* covellite CuS (space group P63/mmc): WC density of states within about 0.4 eV of the Fermi level 0.305 states/eV per atom
* PdIn intermetallic, film, in (110) orientation,, film thickness ~14 Å: PBEsol work function 4.62 eV
* AlIn₂P₂Sb (010) (space group Imm2), 8.6 Å thick film: r2SCAN ionization energy 4.81 eV
* VB, (110) film, about 8 Å thick: LDA density of states within about 0.2 eV of the Fermi level 0.771 states/eV per atom
* TaWN2 (space group P-6m2): PBE density of states within about 0.4 eV of the Fermi level 0.392 states/eV per atom
* tiemannite (mercury selenide): r2SCAN+D3(BJ) volume 29.3 Å³ per atom; vs experimental value: volume = 28.07 Å³/atom (diffraction)
* ordered In₀.₅Ga₀.₅P₀.₂₅As₀.₇₅ (space group R3m), neutral vacancy on the Ga sublattice (next to 3 As and 1 P), vs. pure elements, 32 atoms/cell: MACE-MPA-0 (machine-learned potential) formation energy 2.52 eV
* GeSSe (space group P2/m): PET-OMAD-S (machine-learned potential) (remark: doubtful: it includes the strain energy of another functional's geometry) formation energy -0.22 eV per atom
* silver(I,III) oxide (001) (space group I4₁/a), 6.9 Å thick film: PBEsol surface energy 0.78 J/m²
* GeSi2 (space group P-3m1), C substituting for Ge, 1 in 8: PBE substitution energy 1.75 eV
* ordered Hf₀.₅Zr₀.₅Se₂ (space group P2₁/m), two-dimensional structure, 1L: HSE06@PBE computed smallest direct gap 1.282 eV
* M'-type yttrium tantalate, W on the Ta site, 1 of 4 replaced: PBE0@PBE computed widest gap near the Fermi level 3.438 eV, computed gap between filled and empty levels 2.260 eV, net spin moment of the cell 1 μB, largest spin moment on one atom 0.661 μB; vs experimental value: YTaO4 (P2/c): optical gap = 5.1 eV (at an unstated temperature, from absorption and luminescence, on a powder)
* ordered WS₁.₅Se₀.₅ (space group P2₁/m): PET-MAD-S 1.6+D3(BJ) (machine-learned potential) volume 18.7 Å³ per atom
* Ni2B (space group I4/mcm), Cu substituting for Ni, 1 in 16: PBEsol density of states within about 0.4 eV of the Fermi level 0.592 states/eV per atom
* AlAs₂Br₂Nb (space group Pm): WC (remark: doubtful: the gap is so narrow that the bands may be inverted) hole mass (harmonic mean over directions) 0.668 m_e
* WRe2 (space group P-3m1): r2SCAN density of states within about 0.4 eV of the Fermi level 0.793 states/eV per atom